| compound | symmetry | system | theory | remark | result | observed |
|---|---|---|---|---|---|---|
| molybdenum diboride | R-3m | - | optB86b-vdW | - | volume per atom 9.6 A^3/atom | MoB2 (P6/mmm): volume 8.14 Å³/atom (diffraction) |
| TlAlGeSiO6 | I41/a | - | hybrid DFT (HSE06) | - | calculated bandgap 5.88 eV | - |
| RbTe2O6 | C2/m | - | r²SCAN, harmonic | - | softest optical mode frequency at the Γ point (r2SCAN, negative for an unstable mode) 36 cm^-1; r2SCAN wavenumber of the highest optical mode at Γ excluding the non-analytical term 839 cm^-1; minimum r2SCAN phonon frequency at cell-doubling zone-boundary points (negative if imaginary) 24 cm^-1; max. imag. phonon freq. (r2SCAN, listed as negative, 0 if none) 0 cm^-1; maximum phonon wavenumber at the r2SCAN level 847 cm^-1; phonon DOS centroid (r2SCAN) 338 cm^-1 | - |
| Zn2PI | I-42d | (102) surface | r²SCAN+rVV10 | - | surface energy σ 0.61 J/m^2 | - |
| Mn2CoSn | Imm2 | - | DFT (r2SCAN) | - | net magnetic moment μ 0.00 Bohr magnetons per atom | Mn2CoSn (F-43m): saturation moment per atom 0.745 μB (polycrystal, 5 K, SQUID) |
| Ca2LuSe2S | P-3m1 | - | DFT (r2SCAN) | - | polarised reflectance contrast ΔR at 633 nm 8 points; average interband ε_2 from 800 to 2500 nm 7.6; average C_abs/V of a small sphere in water (λ = 700–1350 nm) 33.2 μm² per μm³; average C_abs/V of a small sphere in water (λ = 400–700 nm) 4.8 μm² per μm³ | - |
| Be2NiO3 | P42/mmc | - | DFT (r2SCAN) | - | compression modulus 222 GPa | - |
| orthorhombic dicobalt phosphide | - | - | DFT (r2SCAN) | - | shear modulus μ 87 GPa; Young modulus 229 GPa | - |
| LiNi12O13 | C2/m | - | DFT (r2SCAN) | - | net magnetic moment μ 0.00 Bohr magnetons per atom | - |
| Th3P4-type Th3As4 | - | temperature: 300 | DFT (r2SCAN) | - | lattice thermal conductivity along the c axis at 300 K (BTE, r2SCAN) 3.26 W m⁻¹ K⁻¹ | thermal conductivity 5.44 W/(m K) |
| Be2HfO4 | C222 | - | DFT (r2SCAN) | - | volume per atom 8.6 A^3/atom | - |
| MgBeSiO4 | P21/c | spin polarisation off | DFT (r2SCAN) | - | volume per atom 9.8 A^3/atom | - |
| MnFeS2 | P-3m1 | - | DFT (r2SCAN) | - | compression modulus 88 GPa | - |
| GdMnNi2Cu2 | Imm2 | - | DFT (r2SCAN) | - | density 8.84 g/cm^3; formation energy ΔE_cp relative to the most competing phases 45 meV per atom; cohesive energy E_c 4.27 eV per atom; electronic density of states at the Fermi level N(E_F) 0.51 per eV per atom | - |
| CaAl2As2 | R-3m | - | HSE06+D3 | - | calculated bandgap 0.65 eV | - |
| Mo4Ga3Al17 | P321 | - | DFT-PBEsol | - | electrical resistivity of a square nanowire 8 nm wide at 300 K 36.6 μΩ-cm | - |
| GaGeP(01-14) | P3m1 | - | DFT (r2SCAN) | may be polar | surface energy σ 1.00 J/m^2 | - |
| PbCu2O2 | C2/c | temperature: 900, bands: hse06, carriers: electrons, doping: 19 | strained cells' levels (r²SCAN, without spin-orbit coupling) | - | conduction-band deformation potential 1.9 eV | - |
| BeGeAs2 | I-42d | - | hybrid DFT (HSE06) | - | net magnetic moment μ 0.00 Bohr magnetons per atom | - |
| LiBiTe2O8 | C2/c | temperature: 300 | hybrid DFT (HSE06) | - | HSE06 κ_ph(300 K) along the crystallographic c axis from the Peierls–Boltzmann equation 3.87 W m⁻¹ K⁻¹ | - |
| LiTi4N5 | I4/m | - | DFT-PBEsol | - | formation energy per atom -1.73 eV per atom | - |
| Au3Ge2Si3P6 | I-43m | (211) surface | DFT (r2SCAN) | perhaps lowered by a distortion | surface energy σ 0.90 J/m^2 | - |
| Ti8C4Bi | C2/m | - | DFT (r2SCAN) | - | resistivity ρ at 300 K 50.7 μΩ-cm | - |
| In2Ga3O6N | P3m1 | - | DFT (r2SCAN) | - | net magnetic moment μ 0.00 Bohr magnetons per atom | - |